Relaxed structures from a DFT study of interstitial Cr in PbZrO3 (Pbam)

They can include metastable forms and reference structures, such as a clean host or a free molecule. Learned potentials proposed many of the starting structures, and made any amorphous part.

A periodic cell (CrO48Pb16Zr16, charge +4, atomic moments summing to 1.8 μB), relaxed in r2SCAN:
81
Lattice="-5.9157 0 8.2202 5.9157 0 8.2202 0 11.8259 0" pbc="T T T"
O 0.24 2.812 1.912
O -0.292 9.151 1.875
Zr -1.429 7.379 2.046
Zr 1.459 4.571 2.096
O 0.213 0.22 2.217
O 0.078 6.007 2.151
O -1.378 1.765 4.125
O 1.623 4.17 4.128
Pb -1.78 4.377 4.149
Pb 1.852 7.431 4.115
O -1.567 7.791 4.1
O 1.265 10.042 4.071
Pb -1.175 10.218 4.099
Pb 1.142 1.513 4.637
O -2.99 5.963 5.795
O 2.933 5.979 5.799
O -0.062 11.822 5.838
O 2.723 0.198 5.979
Zr 4.301 1.466 6.125
O -0.095 5.817 6.128
Zr -1.428 7.375 6.13
Zr -4.393 10.231 6.123
Zr 1.509 10.302 6.149
O -3.164 0.145 6.176
Zr -1.608 1.45 6.19
Zr 1.451 4.521 6.164
O 0.315 2.721 6.312
O 3.223 3.19 6.304
O 2.829 8.789 6.321
O -2.696 3.171 6.364
O -3.043 8.791 6.422
O -0.165 9.007 6.361
Pb -4.781 1.216 7.655
O -1.15 1.184 8.204
O 4.649 1.246 8.184
Pb 4.201 4.361 8.226
Pb -1.711 4.475 8.155
O -4.087 4.791 8.229
O 1.845 4.782 8.221
O -1.775 7.022 8.211
O 4.156 7.102 8.209
Pb -4.14 7.398 8.174
Pb 1.754 7.408 8.216
Pb -1.202 10.294 8.198
Pb 4.666 10.294 8.165
O -4.758 10.572 8.192
O 1.204 10.66 8.196
Pb 1.252 1.446 8.255
O 0.11 2.913 10.045
O -3.047 2.785 10.101
O 3.144 3.08 10.055
O -3.152 8.697 10.068
O 2.717 8.667 10.077
O -0.24 9.061 10.093
Cr -4.376 1.511 10.236
Zr -1.38 7.341 10.249
Zr -4.413 10.248 10.233
Zr 1.565 10.346 10.244
O -3.091 0.134 10.313
Zr -1.365 1.465 10.268
Zr 4.34 1.462 10.282
Zr 1.466 4.449 10.275
O 0.163 6.032 10.402
O 3.063 11.732 10.355
O 0.026 0.009 10.526
O -2.839 5.817 10.606
O 3.028 5.905 10.661
Pb 1.766 7.311 12.194
Pb -1.124 10.179 12.229
O -1.282 1.786 12.32
O 1.662 4.08 12.326
O -1.614 7.752 12.304
O 1.287 10.063 12.309
Pb 1.178 1.543 12.374
Pb -1.742 4.447 12.471
O 0.016 0.06 14.234
O -0.068 5.827 14.224
Zr 1.458 4.484 14.393
Zr -1.408 7.37 14.386
O 0.276 2.757 14.488
O -0.165 8.994 14.536

A periodic cell (CrO48Pb16Zr16, charge +2, atomic moments summing to 3.4 μB), relaxed in r2SCAN with forces of up to 0.19 eV/Å left:
81
Lattice="-5.9157 0 8.2202 5.9157 0 8.2202 0 11.8259 0" pbc="T T T"
O -0.149 8.99 1.708
O 0.15 2.867 1.944
Zr -1.423 7.383 2.045
Zr 1.427 4.507 2.114
Zr 1.461 10.295 2.105
O 0.009 5.946 2.254
O -0.02 11.805 2.428
Pb 1.16 1.473 3.996
O -1.347 1.835 4.091
O 1.633 4.058 4.138
Pb -1.793 4.44 4.051
O -1.636 7.772 4.078
O 1.344 9.995 4.125
Pb 1.79 7.391 4.165
Pb -1.164 10.357 4.221
O 0.017 0.025 5.788
O -2.956 5.913 5.782
O 2.963 5.907 5.814
O -0.012 5.885 5.961
Zr -1.464 1.534 6.111
Zr -1.43 7.324 6.102
O 2.962 11.822 6.079
O -2.957 -0.001 6.221
Zr 4.358 1.455 6.17
Zr 1.42 4.447 6.171
Zr 1.556 10.376 6.171
O -0.152 8.963 6.272
O -2.78 3.102 6.361
O -3.146 8.722 6.36
O 2.814 8.764 6.44
O 0.145 2.841 6.507
O 3.084 3.05 6.452
Cr -2.96 0.002 8.219
O -1.377 1.176 8.218
O 4.732 1.248 8.218
Pb 1.287 1.528 8.212
Pb -4.844 1.98 8.216
Pb -1.766 4.314 8.215
Pb 4.123 4.398 8.215
O -4.235 4.611 8.217
O 1.768 4.808 8.218
O 4.145 7.023 8.218
O -1.682 7.22 8.218
Pb 1.791 7.433 8.222
Pb -4.151 7.515 8.223
Pb -1.074 9.848 8.221
Pb 4.626 10.303 8.223
O 1.181 10.582 8.217
O -4.542 10.653 8.217
O 0.154 2.833 9.931
O 3.098 3.064 9.993
O 2.829 8.78 9.984
O -2.773 3.108 10.076
O -3.139 8.728 10.076
O -2.962 0.004 10.217
O -0.142 8.954 10.162
Zr -1.463 1.534 10.324
Zr 4.358 1.454 10.264
Zr 1.42 4.447 10.262
Zr -1.431 7.325 10.336
Zr 1.556 10.375 10.265
O 2.952 0.007 10.356
O -0.025 5.872 10.477
O 2.95 5.921 10.621
O 0.013 0.021 10.65
O -2.961 5.917 10.653
Pb -1.162 10.359 12.225
O -1.35 1.833 12.345
O 1.633 4.06 12.297
Pb 1.788 7.388 12.285
O 1.348 9.997 12.311
Pb 1.16 1.471 12.432
Pb -1.79 4.443 12.369
O -1.636 7.77 12.359
O -0.015 11.809 14.005
O 0.023 5.96 14.179
Zr 1.428 4.506 14.319
Zr 1.46 10.295 14.332
Zr -1.422 7.381 14.394
O 0.141 2.875 14.495
O -0.158 8.998 14.723

A periodic cell (CrO48Pb16Zr16, atomic moments summing to 1.8 μB), relaxed in r2SCAN with forces of up to 0.20 eV/Å left:
81
Lattice="-5.9157 0 8.2202 5.9157 0 8.2202 0 11.8259 0" pbc="T T T"
O 0.142 2.867 1.835
O -0.17 8.999 1.833
Zr 1.414 4.477 2.027
Zr -1.421 7.405 2.069
O 0.001 5.936 2.214
O -0.062 11.816 2.409
Cr 2.957 0.008 4.109
O -1.773 1.607 4.109
Pb 0.911 1.76 4.105
O 1.653 4.139 4.108
Pb -1.852 4.473 4.101
Pb 1.839 7.376 4.117
O -1.667 7.792 4.109
O 1.631 10.232 4.107
Pb -1.333 10.536 4.113
O -2.954 5.916 5.735
O 2.963 5.915 5.767
O -0.058 11.82 5.809
O 0.016 5.949 6.003
O 2.96 0.003 6.146
Zr -1.418 7.404 6.149
Zr -1.549 1.484 6.2
Zr 4.412 1.486 6.173
Zr 1.417 4.473 6.191
Zr -4.371 10.359 6.203
Zr 1.499 10.357 6.171
O -2.951 11.824 6.221
O 0.137 2.872 6.382
O 3.128 3.101 6.418
O 2.771 8.727 6.406
O -0.178 9.007 6.379
O -2.801 3.097 6.464
O -3.133 8.73 6.45
O -1.143 1.125 8.218
O 4.773 1.124 8.221
Pb -4.686 1.496 8.199
Pb 1.231 1.493 8.234
Pb -1.746 4.382 8.23
Pb 4.17 4.38 8.205
O -4.143 4.817 8.212
O 1.772 4.816 8.227
O -1.776 7.031 8.21
O 4.139 7.029 8.225
Pb -4.174 7.457 8.232
Pb 1.741 7.456 8.207
Pb 4.68 10.346 8.237
Pb -1.238 10.351 8.204
O -4.779 10.711 8.217
O 1.137 10.711 8.218
O -2.78 3.11 10.025
O 3.123 3.106 9.98
O -3.136 8.737 10.024
O 2.793 8.74 9.977
O 0.167 2.842 10.05
O -0.145 8.974 10.06
O 2.954 0.008 10.215
Zr 4.367 1.482 10.236
Zr -1.421 7.369 10.246
Zr 1.545 10.356 10.235
O -2.958 0.007 10.292
Zr -1.503 1.485 10.266
Zr 1.415 4.438 10.288
Zr -4.416 10.356 10.264
O -0.016 5.898 10.434
O 0.059 0.027 10.623
O -2.962 5.923 10.669
O 2.955 5.921 10.702
Pb 1.331 1.3 12.324
O -1.634 1.61 12.33
O 1.661 4.048 12.329
Pb -1.843 4.472 12.32
Pb 1.846 7.365 12.338
O -1.657 7.702 12.329
Pb -0.913 10.076 12.332
O 1.755 10.236 12.328
O 0.062 0.031 14.032
O 0.001 5.911 14.223
Zr 1.417 4.436 14.368
Zr -1.419 7.364 14.411
O 0.161 2.849 14.613
O -0.15 8.979 14.594

A periodic cell (CrO48Pb16Zr16, atomic moments summing to 3.2 μB), relaxed in r2SCAN with forces of up to 0.14 eV/Å left:
81
Lattice="-5.9157 0 8.2202 5.9157 0 8.2202 0 11.8259 0" pbc="T T T"
O -0.188 9.017 1.808
Zr -1.417 7.392 2.039
O 0.17 2.853 2.074
Zr 1.45 4.51 2.114
O -0.009 5.923 2.227
O -0.015 11.814 2.413
Pb 1.14 1.499 4.032
Pb -1.79 4.404 3.979
O -1.404 1.798 4.107
O 1.673 4.081 4.139
O -1.677 7.749 4.077
O 1.4 10.032 4.108
Pb 1.787 7.426 4.236
Pb -1.143 10.331 4.185
O 0.011 0.015 5.802
O -2.958 5.914 5.751
O 2.964 5.911 5.83
O 0.005 5.906 5.988
O -2.959 0.006 6.139
Zr -1.52 1.512 6.147
Zr -1.452 7.32 6.103
O -0.173 8.978 6.141
O 2.962 11.824 6.125
Zr 4.378 1.452 6.153
Zr 1.415 4.438 6.177
Zr -4.395 10.321 6.157
Zr 1.54 10.381 6.154
O 0.186 2.812 6.406
O -2.785 3.121 6.406
O 3.146 3.1 6.406
O -3.138 8.704 6.403
O 2.755 8.718 6.4
Cr -2.958 0.001 8.219
O -1.285 1.167 8.214
O 4.742 1.275 8.219
Pb 1.209 1.477 8.207
Pb -4.806 2.033 8.227
Pb -1.74 4.395 8.217
Pb 4.165 4.381 8.214
O 1.741 4.749 8.217
O -4.159 4.793 8.218
O -1.76 7.035 8.217
O 4.172 7.079 8.219
Pb -4.178 7.434 8.219
Pb 1.749 7.449 8.222
Pb -1.113 9.797 8.209
Pb 4.704 10.351 8.229
O 1.171 10.555 8.216
O -4.633 10.663 8.222
O 0.191 2.803 10.016
O -2.779 3.126 10.033
O 3.16 3.114 10.037
O -3.134 8.709 10.029
O 2.768 8.731 10.028
O 2.95 0.008 10.31
Zr 4.373 1.449 10.281
Zr -1.523 1.509 10.28
Zr 1.409 4.436 10.254
Zr -1.451 7.326 10.335
O -0.158 8.963 10.287
Zr -4.398 10.317 10.289
Zr 1.535 10.377 10.282
O -2.96 11.824 10.298
O -0.013 5.888 10.448
O 0.003 0.007 10.632
O 2.947 5.92 10.606
O -2.961 5.917 10.684
Pb 1.783 7.423 12.218
O -1.4 1.796 12.326
O 1.669 4.079 12.295
O 1.399 10.035 12.33
Pb -1.135 10.332 12.268
Pb 1.133 1.499 12.388
Pb -1.787 4.407 12.439
O -1.672 7.751 12.361
O -0.006 11.822 14.024
O 0.009 5.941 14.208
Zr 1.448 4.504 14.321
O 0.156 2.866 14.369
Zr -1.412 7.394 14.402
O -0.192 9.027 14.641

A periodic cell (CrO48Pb16Zr16, charge -2, atomic moments summing to 1.8 μB), relaxed in r2SCAN:
81
Lattice="-5.9157 0 8.2202 5.9157 0 8.2202 0 11.8259 0" pbc="T T T"
Zr -1.417 7.388 2.035
Zr -1.497 1.49 2.123
O -0.025 5.872 2.218
O -0.123 8.955 2.153
O 0.161 2.78 2.306
O -0.111 11.72 2.272
O -1.825 1.658 4.102
Pb 1.367 1.658 4.117
O 1.77 4.082 4.101
Pb -1.793 4.454 4.091
O -1.767 7.74 4.112
Pb -1.349 10.178 4.12
O 1.814 10.174 4.111
Pb 1.786 7.375 4.152
O -2.968 5.923 5.731
O 2.952 5.915 5.842
O 0.052 0.059 5.881
O -0.15 9.028 5.91
O 0.138 2.855 6.043
O 0.009 5.938 5.981
Zr 1.492 10.355 6.1
O -2.979 0.025 6.186
Zr -1.49 1.46 6.153
Zr 1.417 4.436 6.188
Zr -1.449 7.349 6.201
O 2.776 8.737 6.448
O 2.921 0.032 6.483
O -2.819 3.11 6.456
O 3.139 3.092 6.463
O -3.075 8.74 6.465
Cr -2.964 0.004 8.219
Pb 1.406 1.158 8.164
O -1.315 1.286 8.228
O 4.784 1.307 8.206
Pb -4.75 2.086 8.22
Pb 4.205 4.348 8.207
Pb -1.687 4.359 8.22
O 1.534 4.658 8.222
O -4.011 5.07 8.219
O -1.894 6.76 8.216
O 4.355 7.175 8.212
Pb -4.225 7.462 8.212
Pb 1.737 7.49 8.226
Pb -1.184 9.749 8.218
O -4.614 10.544 8.206
O 1.119 10.534 8.227
Pb 4.586 10.674 8.352
O 2.944 0.02 9.935
O -2.837 3.096 9.966
O 3.136 3.095 9.973
O -3.086 8.732 9.969
O 2.793 8.761 9.967
Zr -4.463 4.481 10.235
Zr -1.443 7.354 10.239
O -2.96 -0.001 10.253
Zr -1.493 1.464 10.296
Zr 1.412 4.431 10.262
Zr -4.413 10.359 10.287
Zr 1.483 10.368 10.345
O 0.117 2.863 10.421
O 0.018 5.95 10.449
O 0.041 0.052 10.634
O 2.946 5.925 10.592
O -0.134 9.032 10.575
O -2.961 5.917 10.703
Pb 1.36 1.627 12.336
O -1.9 1.681 12.335
O 1.776 4.098 12.337
Pb 1.78 7.394 12.288
O -1.78 7.733 12.32
Pb -1.357 10.199 12.322
O 1.894 10.162 12.32
Pb -1.778 4.422 12.377
O -0.059 11.768 14.023
O 0.137 2.79 14.079
O -0.028 5.873 14.218
O -0.111 8.959 14.232
Zr -1.49 1.455 14.313
Zr 1.44 4.469 14.421
Zr -1.413 7.402 14.392
Zr 1.494 10.367 14.357

A periodic cell (CrO48Pb16Zr16, charge -4), relaxed in r2SCAN with forces of up to 0.26 eV/Å left:
81
Lattice="-5.9157 0 8.2202 5.9157 0 8.2202 0 11.8259 0" pbc="T T T"
O -0.041 3.079 1.769
O -0.192 8.954 1.778
Zr 1.44 4.435 2.018
Zr -1.406 7.392 2.03
Zr -1.459 1.499 2.144
O 0.123 6.037 2.217
O -0.132 11.684 2.243
Zr 1.578 10.394 2.324
Pb 1.07 1.442 4.099
O -2.167 1.662 4.107
O 1.708 4.189 4.109
Pb -1.863 4.419 4.11
Pb 1.724 7.313 4.108
O -1.633 7.783 4.109
O 0.825 9.583 4.109
Pb -1.378 10.225 4.102
O -2.883 5.866 5.712
O 3.106 5.825 5.835
Zr 1.577 10.394 5.894
O 0.121 6.036 6
O -0.131 11.684 5.99
Zr -1.457 1.497 6.07
O 3.217 11.655 6.148
Zr 4.372 1.5 6.182
Zr 1.439 4.437 6.201
Zr -1.407 7.391 6.186
O 2.711 8.63 6.226
Zr -4.384 10.378 6.225
O -3.152 8.724 6.335
O -2.903 11.804 6.283
O -0.036 3.075 6.443
O -0.19 8.948 6.445
O -2.893 3.039 6.499
O 3.053 3.07 6.541
Pb -4.665 1.388 8.022
Pb -1.176 10.508 8.009
Pb 1.694 7.574 8.105
O 1.298 10.566 8.135
O -1.214 1.255 8.154
Pb -1.689 4.25 8.2
Pb 4.225 4.262 8.238
O -4.193 4.926 8.215
O 1.721 4.922 8.224
O -1.789 7.127 8.218
O 4.133 7.13 8.218
O 4.712 1.239 8.284
Pb -4.218 7.561 8.329
O -4.628 10.58 8.302
Pb 1.245 1.394 8.415
Pb 4.737 10.504 8.426
O 3.019 3.034 9.932
O -2.863 3.07 9.896
O 0.043 3.027 9.953
O 2.765 8.722 10.103
Zr 1.426 4.458 10.245
Zr -1.405 7.367 10.231
O -3.207 8.628 10.211
O -0.195 9.058 10.169
Zr 1.532 10.377 10.211
O 3.014 11.8 10.156
O 0.231 0.251 10.303
Zr -1.549 1.496 10.261
O -2.691 11.643 10.285
O 0.122 6.037 10.466
O -2.814 5.826 10.605
O 3.036 5.863 10.725
Cr -2.764 0.211 12.331
Pb 1.338 1.286 12.328
O -1.407 1.74 12.332
O 1.648 4.072 12.329
Pb -1.814 4.5 12.329
Pb 1.821 7.355 12.329
O -1.548 7.662 12.328
Pb -1.236 9.962 12.324
O 1.592 10.408 12.329
O 0.124 6.041 14.193
O 0.232 0.255 14.347
Zr 1.427 4.459 14.413
Zr -1.404 7.37 14.425
O -0.2 9.066 14.484
O 0.041 3.032 14.711

A periodic cell (CrO48Pb16Zr16, charge -4, atomic moments summing to 1.8 μB), relaxed in r2SCAN with forces of up to 0.38 eV/Å left:
81
Lattice="-5.9157 0 8.2202 5.9157 0 8.2202 0 11.8259 0" pbc="T T T"
O 0.047 2.993 1.835
O -0.27 9.026 1.8
Zr 1.433 4.45 2.021
Zr -1.424 7.394 2.03
Zr -1.496 1.488 2.168
O 0.112 6.045 2.189
Zr 1.566 10.38 2.323
O -0.022 11.8 2.266
Pb 0.923 1.516 4.109
O -2.284 1.605 4.104
O 1.681 4.221 4.112
Pb -1.864 4.419 4.117
Pb 1.761 7.323 4.1
O -1.649 7.801 4.109
O 0.855 9.557 4.107
Pb -1.393 10.217 4.089
O -2.889 5.875 5.697
O 3.107 5.81 5.857
Zr 1.572 10.382 5.892
Zr -1.486 1.492 6.042
O 0.093 6.023 6.028
O -0.05 11.762 5.991
O 3.067 11.803 6.138
Zr 4.405 1.524 6.186
Zr 1.435 4.456 6.202
Zr -1.425 7.392 6.182
Zr -4.367 10.376 6.221
O 2.715 8.631 6.256
O -2.868 11.772 6.337
O 0.067 2.984 6.41
O -3.169 8.702 6.359
O -0.237 8.988 6.431
O -2.835 3.084 6.468
O 3.072 3.073 6.503
Pb -1.161 10.495 8.037
Pb -4.696 1.336 8.125
Pb 1.677 7.587 8.131
O 1.313 10.561 8.137
O -1.202 1.272 8.158
Pb -1.715 4.274 8.214
Pb 4.191 4.288 8.225
O -4.165 4.898 8.212
O 1.756 4.899 8.228
O -1.81 7.09 8.209
O 4.126 7.109 8.225
O 4.729 1.25 8.282
Pb 1.207 1.369 8.314
Pb -4.227 7.545 8.299
O -4.631 10.593 8.305
Pb 4.73 10.487 8.366
O -2.847 3.073 9.938
O 3.062 3.064 9.948
O 0.076 3.004 9.96
O 2.733 8.689 10.093
O -0.183 9.014 10.052
O 3.072 11.738 10.108
Zr -1.411 7.37 10.224
O -3.216 8.619 10.184
Zr 1.539 10.375 10.218
O 0.205 0.199 10.309
Zr -1.517 1.52 10.257
Zr 1.428 4.452 10.251
O -2.834 11.78 10.305
O 0.111 6.021 10.46
O -2.815 5.81 10.587
O 3.036 5.868 10.736
Cr -2.756 0.189 12.329
Pb 1.281 1.297 12.335
O -1.34 1.718 12.332
O 1.649 4.071 12.328
Pb -1.821 4.511 12.328
Pb 1.789 7.354 12.319
O -1.585 7.638 12.326
Pb -1.109 9.99 12.324
O 1.791 10.449 12.334
O 0.115 6.026 14.201
O 0.199 0.194 14.34
Zr 1.426 4.451 14.408
Zr -1.41 7.372 14.426
O -0.185 9.034 14.571
O 0.078 3.004 14.696

A periodic cell (CrO48Pb16Zr16, charge -4, atomic moments summing to 3.1 μB), relaxed in r2SCAN with forces of up to 0.16 eV/Å left:
81
Lattice="-5.9157 0 8.2202 5.9157 0 8.2202 0 11.8259 0" pbc="T T T"
O -0.024 3.088 1.644
O -0.167 8.944 1.734
Zr -1.399 7.399 2.035
Zr -1.47 1.508 2.153
O 0.101 6.012 2.23
Zr 1.541 10.346 2.251
O -0.092 11.711 2.367
O -2.261 1.501 4.105
Pb 0.887 1.687 4.114
O 1.652 4.142 4.114
Pb -1.833 4.453 4.123
Pb 1.742 7.312 4.099
O -1.626 7.794 4.108
O 0.873 9.647 4.107
Pb -1.403 10.343 4.088
O -2.915 5.902 5.693
O 3.062 5.837 5.816
O -0.135 11.655 5.906
O 0.072 5.983 5.987
Zr 1.547 10.343 5.963
Zr -1.47 1.51 6.059
O 3.02 11.803 6.13
Zr 4.416 1.504 6.197
Zr 1.446 4.449 6.232
Zr -1.405 7.398 6.172
Zr -4.363 10.385 6.203
O 2.746 8.663 6.291
O -2.891 11.787 6.345
O -2.809 3.108 6.445
O -3.115 8.74 6.41
O 3.081 3.061 6.524
O -0.123 8.895 6.497
O 0.009 3.063 6.578
Pb -1.192 10.479 8.007
Pb -4.649 1.348 8.122
Pb 1.683 7.565 8.149
O 1.272 10.604 8.141
O -1.163 1.186 8.158
Pb -1.641 4.297 8.198
Pb 4.27 4.297 8.243
O -4.174 4.904 8.202
O 1.74 4.914 8.24
O -1.772 7.07 8.219
O 4.154 7.081 8.219
O 4.764 1.17 8.283
Pb 1.251 1.385 8.309
Pb -4.217 7.538 8.267
O -4.671 10.637 8.301
Pb 4.711 10.474 8.373
O -2.832 3.066 9.922
O 0.079 2.997 9.957
O 3.077 3.077 9.967
O -3.196 8.646 10.145
O 2.766 8.704 10.054
O -0.165 9.01 10.119
O 3.064 11.746 10.106
Zr -1.499 1.502 10.243
Zr -4.47 4.436 10.213
Zr -1.407 7.368 10.233
Zr 1.553 10.39 10.222
Zr 1.438 4.453 10.253
O -2.91 11.818 10.304
O 0.188 0.182 10.373
O 0.096 6.006 10.487
O -2.851 5.835 10.631
O 3.019 5.887 10.745
Cr -2.795 0.213 12.326
Pb 1.311 1.371 12.335
O -1.428 1.757 12.331
O 1.659 4.04 12.328
Pb -1.814 4.494 12.331
Pb 1.817 7.374 12.299
O -1.616 7.681 12.328
Pb -1.14 10.012 12.323
O 1.721 10.355 12.331
O 0.083 5.991 14.171
O 0.173 0.171 14.281
Zr 1.436 4.454 14.404
Zr -1.403 7.366 14.423
O -0.145 8.997 14.561
O 0.083 2.991 14.692

A periodic cell (CrO48Pb16Zr16, charge +6), relaxed in r2SCAN with forces of up to 0.19 eV/Å left:
81
Lattice="-5.9157 0 8.2202 5.9157 0 8.2202 0 11.8259 0" pbc="T T T"
O 0.324 2.735 1.929
O -0.304 9.156 1.852
Zr -1.442 7.386 2.043
Zr 1.482 4.646 2.113
O 0.286 0.293 2.161
O 0.047 5.991 2.181
O -1.289 1.732 4.109
O 1.594 4.1 4.12
Pb -1.784 4.401 4.124
Pb 1.873 7.451 4.147
O -1.576 7.783 4.105
O 1.256 10.145 4.056
Pb -1.183 10.207 4.185
Pb 1.135 1.549 4.65
O 2.924 5.992 5.764
O -0.056 0.014 5.879
O -2.951 5.931 5.92
O 2.705 0.252 6.004
Zr 4.311 1.49 6.119
Zr -1.412 7.384 6.121
O -3.175 0.154 6.18
Zr -1.605 1.458 6.205
Zr -4.449 4.487 6.189
Zr 1.478 4.524 6.158
O -0.077 5.822 6.163
Zr 1.523 10.326 6.151
O 0.316 2.729 6.333
O -2.715 3.145 6.342
O 3.256 3.224 6.312
O 2.849 8.811 6.309
O -0.165 9.042 6.314
O -3.028 8.806 6.426
Pb -4.776 1.177 7.629
Pb -1.669 4.556 8.024
Pb -4.113 7.393 8.126
Pb 4.65 10.299 8.109
O -1.181 1.208 8.221
O 4.692 1.267 8.209
Pb 1.287 1.43 8.214
Pb 4.222 4.411 8.231
O 1.862 4.789 8.226
O -1.747 7.057 8.223
O 4.126 7.077 8.214
Pb 1.734 7.401 8.207
Pb -1.201 10.287 8.188
O -4.75 10.646 8.203
O 1.214 10.657 8.199
O -4.09 4.735 8.268
O -3.117 2.721 10.137
O 0.158 2.897 10.077
O 3.169 3.099 10.108
O 2.683 8.634 10.118
O -3.147 8.709 10.065
O -0.249 9.08 10.1
Cr -4.35 1.509 10.229
Zr -4.456 10.177 10.226
Zr 1.561 10.333 10.242
O -3.158 0.212 10.298
Zr -1.277 1.486 10.271
Zr 4.294 1.458 10.28
Zr 1.477 4.48 10.272
Zr -1.372 7.363 10.258
O 0.177 6.057 10.409
O 3.035 11.748 10.367
O 0.008 11.821 10.54
O -2.856 5.859 10.658
O 3.04 5.894 10.676
Pb 1.745 7.345 12.16
Pb -1.137 10.196 12.215
O -1.305 1.808 12.318
O 1.647 4.109 12.342
O -1.583 7.769 12.322
O 1.262 10.034 12.313
Pb 1.222 1.6 12.376
Pb -1.671 4.481 12.509
O -0.017 0.031 14.238
O -0.104 5.786 14.254
Zr 1.515 10.228 14.33
Zr -1.402 7.378 14.396
O 0.302 2.723 14.492
O -0.128 8.965 14.616

A periodic cell (CrO48Pb16Zr16, charge -3, atomic moments summing to 1.1 μB), relaxed in r2SCAN with forces of up to 0.20 eV/Å left:
81
Lattice="-5.9157 0 8.2202 5.9157 0 8.2202 0 11.8259 0" pbc="T T T"
O 0.001 3.022 1.832
O -0.268 9.04 1.806
Zr 1.425 4.44 2.026
Zr -1.414 7.398 2.038
Zr -1.509 1.488 2.112
O 0.132 6.06 2.21
Zr 1.566 10.376 2.323
O -0.031 11.816 2.334
Pb 0.997 1.458 4.109
O -2.14 1.648 4.107
O 1.704 4.209 4.11
Pb -1.86 4.412 4.111
Pb 1.74 7.305 4.108
O -1.646 7.786 4.108
O 0.835 9.561 4.107
Pb -1.379 10.22 4.097
O -2.871 5.863 5.719
O 3.114 5.816 5.859
Zr 1.568 10.379 5.891
O -0.038 11.805 5.899
O 0.127 6.054 6.006
Zr -1.507 1.488 6.103
O 3.101 11.779 6.11
Zr 4.415 1.525 6.187
Zr 1.425 4.441 6.194
Zr -1.414 7.398 6.176
O 2.719 8.64 6.242
Zr -4.379 10.363 6.234
O -3.18 8.698 6.349
O -2.879 11.762 6.302
O 0.005 3.021 6.394
O -0.255 9.025 6.418
O -2.889 3.04 6.507
O 3.053 3.06 6.488
Pb -4.674 1.364 8.085
Pb 1.705 7.53 8.122
Pb -1.179 10.464 8.07
O 1.267 10.587 8.124
O -1.194 1.226 8.161
Pb -1.726 4.288 8.229
Pb 4.188 4.294 8.207
O -4.164 4.913 8.222
O 1.753 4.91 8.217
O -1.791 7.116 8.208
O 4.132 7.12 8.228
O 4.729 1.216 8.277
Pb -4.207 7.517 8.31
O -4.66 10.598 8.312
Pb 1.237 1.376 8.355
Pb 4.725 10.462 8.355
O 0.049 3.035 9.927
O 3.022 3.033 9.923
O -2.862 3.063 9.95
O 2.733 8.694 10.09
O -0.209 9.061 10.13
O 3.046 11.75 10.138
Zr 1.43 4.45 10.25
Zr -1.406 7.355 10.225
O -3.201 8.638 10.195
Zr 1.534 10.361 10.202
O 0.23 0.236 10.31
Zr -1.504 1.524 10.253
O -2.813 11.774 10.325
O 0.137 6.044 10.433
O -2.806 5.818 10.583
O 3.049 5.861 10.718
Cr -2.71 0.192 12.327
Pb 1.334 1.235 12.331
O -1.353 1.73 12.331
O 1.645 4.088 12.329
Pb -1.819 4.491 12.328
Pb 1.81 7.324 12.328
O -1.541 7.625 12.328
Pb -1.179 9.923 12.329
O 1.612 10.436 12.329
O 0.139 6.046 14.226
O 0.228 0.235 14.343
Zr 1.43 4.449 14.408
Zr -1.407 7.356 14.43
O -0.212 9.067 14.517
O 0.047 3.038 14.732

A periodic cell (CrO48Pb16Zr16, charge -3, atomic moments summing to 2.5 μB), relaxed in r2SCAN with forces of up to 0.17 eV/Å left:
81
Lattice="-5.9157 0 8.2202 5.9157 0 8.2202 0 11.8259 0" pbc="T T T"
O 0.06 2.988 1.802
O -0.278 9.057 1.808
Zr -1.412 7.4 2.037
Zr -1.509 1.474 2.17
O 0.119 6.04 2.179
Zr 1.552 10.359 2.255
O 0.021 0.027 2.396
O -2.317 1.474 4.105
Pb 0.907 1.685 4.114
O 1.671 4.181 4.11
Pb -1.858 4.439 4.117
Pb 1.762 7.343 4.102
O -1.625 7.784 4.108
O 0.871 9.645 4.106
Pb -1.362 10.252 4.089
O -2.88 5.877 5.71
O 0.008 0.011 5.843
O 3.096 5.815 5.839
Zr -1.508 1.477 6.044
O 0.107 6.027 6.039
Zr 1.554 10.358 5.956
O 3.055 11.79 6.134
Zr 4.415 1.514 6.202
Zr 1.451 4.457 6.214
Zr -1.412 7.401 6.176
Zr -4.365 10.372 6.218
O 2.708 8.638 6.263
O -2.84 11.715 6.349
O 0.072 2.984 6.439
O -2.834 3.073 6.449
O -3.18 8.689 6.36
O -0.252 9.032 6.419
O 3.079 3.065 6.52
O -1.172 1.211 8.141
Pb -4.695 1.365 8.146
Pb -1.205 10.463 8.096
O 1.25 10.589 8.129
Pb -1.689 4.271 8.196
Pb 4.218 4.278 8.243
O -4.148 4.903 8.204
O 1.774 4.909 8.235
O -1.795 7.107 8.213
O 4.129 7.114 8.223
Pb 1.702 7.51 8.16
O 4.75 1.202 8.299
Pb 1.217 1.387 8.287
Pb -4.208 7.493 8.268
Pb 4.692 10.459 8.319
O -4.68 10.606 8.31
O 0.069 3.017 9.933
O -2.835 3.066 9.924
O 3.068 3.058 9.973
O 2.723 8.675 10.087
O -0.201 9.039 10.102
O 3.102 11.684 10.095
Zr -1.499 1.512 10.237
Zr -4.466 4.452 10.226
Zr -1.407 7.361 10.232
O -3.219 8.632 10.174
Zr 1.549 10.373 10.217
O 0.215 0.212 10.329
Zr 1.436 4.449 10.257
O -2.856 11.785 10.304
O 0.125 6.031 10.443
O -2.822 5.816 10.601
O 3.044 5.872 10.727
Cr -2.772 0.204 12.329
Pb 1.259 1.324 12.335
O -1.431 1.768 12.33
O 1.644 4.075 12.328
Pb -1.815 4.485 12.326
Pb 1.811 7.354 12.322
O -1.598 7.631 12.327
Pb -1.11 9.97 12.328
O 1.686 10.416 12.329
O 0.124 6.028 14.215
O 0.204 0.204 14.325
Zr 1.434 4.448 14.402
Zr -1.407 7.36 14.421
O -0.193 9.037 14.547
O 0.072 3.012 14.72
